First-principles data

| Compound | Symmetry | Case | Functional | Remark | Result | expt. |
|---|---|---|---|---|---|---|
| CoCu2Ni | Cmmm | on the lattice of CoPt2Ni | DFT (PBE) | - | electronic DOS in a window of about ±0.2 eV centered on the Fermi energy 1.507 states/eV per atom; average band velocity magnitude at E$_{F}$ 1.973 10⁵ m/s; spin polarisation of the electronic states near the Fermi level -75.99 %; largest single-site spin moment (m$_{max}$) 1.805 μB; polarization-averaged intraband plasma energy 5.237 eV; direction-averaged resistivity scaling figure of merit (ρ$_{0λ}$) 7.650 10⁻¹⁶ Ω m² | - |
| SrTiO3 | Amm2 | +3% uniaxial strain along [001], other dimensions held | GW (G0W0 from LDA) | - | calculated E$_{g}$^dir 4.580 eV | unstrained SrTiO3 (cubic perovskite, Pm-3m): smallest direct gap 3.77 eV (single crystal, 300 K, spectroscopic ellipsometry) |
| hexagonal WO3 | P6/mmm | at 10 GPa | DFT (PBEsol) | - | atomic volume 14.3 A^3/atom | WO3 (P6/mmm) at ambient pressure: volume 14.99 Å³/atom (diffraction) |
| CaHgI3 | R3c | - | DFT (r2SCAN) | - | electronic DOS in a window of about ±0.2 eV centered on the Fermi energy 0.495 states/eV per atom | - |
| ordered MoSe$_{0.5}$Te$_{1.5}$ | - | ultrathin sheet, strained +1.5% along both in-plane axes | PBE+D3(BJ) | - | mean nearest-neighbour (NN) spacing 2.663 Å; z$_{max}$ − z$_{min}$ of the atomic positions 10.27 Å; minimum first-shell distance around Te 2.692 Å; longest Te bond length in the first coordination shell 2.845 Å | - |
| Ni2SO | P4/mmm | - | PET-MAD-S 1.6 (machine-learned potential) | without LO-TO splitting | highest optical phonon frequency at Γ 395 cm^-1 | - |
| SrYGaO$_{4}$ | I4mm | - | MACE-MPA-0+D3(BJ) (machine-learned potential) | without LO-TO splitting | highest optical phonon frequency at Γ 695 cm^-1 | - |
| TaV$_{3}$O$_{8}$ | Amm2 | uniaxial strain ∥ [010]: -0.5% | DFT (PBEsol) | - | net magnetization 0.33 μ_B/atom | - |
| Mn$_{2}$NBr | R-3m | - | DFT (PBE) | not the ground state | electronic DOS in a window of about ±0.2 eV centered on the Fermi energy 0.572 states/eV per atom; average band velocity magnitude at E$_{F}$ 2.532 10⁵ m/s; largest single-site spin moment (m$_{max}$) 2.713 μB | - |
| Li$_{3}$Fe$_{3}$PdO$_{8}$ | R-3m | +0.8% equibiaxial strain in (0001) | AM05+U | - | net magnetization 1.00 μ_B/atom | - |
| InAl5P6 | Cm | - | LAK | - | directionally averaged hole effective mass (harmonic mean) 0.400 m_e | - |
| Co$_{3}$Cu$_{3}$Cd$_{2}$N$_{2}$ | P-4m2 | - | DFT (PBEsol) | - | electronic DOS in a window of about ±0.2 eV centered on the Fermi energy 0.450 states/eV per atom; spin polarisation of the electronic states near the Fermi level -18.26 %; largest single-site spin moment (m$_{max}$) 0.880 μB | - |
| MgCo$_{2}$O$_{4}$ | Pmmn | -2.4% equibiaxial strain in (100) | r2SCAN+rVV10 | doubtful | directionally averaged hole effective mass (harmonic mean) 3.190 m_e | - |
| ordered Ge$_{0.5}$Si$_{0.5}$O$_{2}$ | P2$_{1}$ | - | DFT (PBEsol) | without LO-TO splitting | highest optical phonon frequency at Γ 1136 cm^-1 | - |
| Al5InGa2Sb2As6 | Pm | +2% uniaxial strain along [010], other dimensions held | DFT (PBEsol) | - | calculated bandgap energy 0.57 eV | - |
| CdSiBi$_{2}$ | P-4m2 | - | PET-MAD-S 1.6 (machine-learned potential) | without LO-TO splitting | highest optical phonon frequency at Γ 246 cm^-1 | - |
| AlCu2InO4 | P2/m | - | DFT (PBE) | - | Hill shear modulus 53.09 GPa; VRH-averaged elastic modulus E 141.5 GPa; Hill-averaged Poisson ratio 0.333; longitudinal wave speed c$_{L}$ in a polycrystal 6.118 km/s; polycrystalline shear wave velocity 3.061 km/s | - |
| AlHf2TaO8 | I-4 | - | DFT (PBE) | - | electron effective mass m* 1.31 m_e | - |
| CSi$_{3}$ | P-4m2 | - | DFT (PBE) | doubtful | electronic DOS in a window of about ±0.2 eV centered on the Fermi energy 0.124 states/eV per atom | - |
| ordered Ta$_{0.5}$Nb$_{0.5}$N | C2/m | -1.5% equibiaxial strain in (001) | DFT (PBEsol) | - | longest N bond length in the first coordination shell 2.224 Å; strain along the (001) plane normal 1.006 % | - |
| TiWO$_{5}$ | Amm2 | uniaxial strain ∥ [010]: +1.6% | MACE-MPA-0 (machine-learned potential) | - | strain energy 2.763 meV atom⁻¹; uniaxial normal stress (compression negative) 4.024 GPa | - |
| PbCaTi$_{2}$O$_{6}$ | I-42m | - | DFT (PBEsol) | doubtful | directionally averaged hole effective mass (harmonic mean) 1.070 m_e | - |
| ScCuTe$_{2}$ | P3m1 | - | SevenNet-l3i5 (machine-learned potential) | - | elastic stiffness constant C$_{44}$ 16.12 GPa; Hill-averaged Poisson ratio 0.365; longitudinal wave speed c$_{L}$ in a polycrystal 3.732 km/s; polycrystalline shear wave velocity 1.722 km/s; Θ$_{D}$ (elastic) 194.3 K | - |
| ZrTi$_{2}$N$_{3}$ | P-3m1 | under 2.5 GPa pressure | DFT (PBEsol) | - | dilatation ΔV/V -0.862 % | - |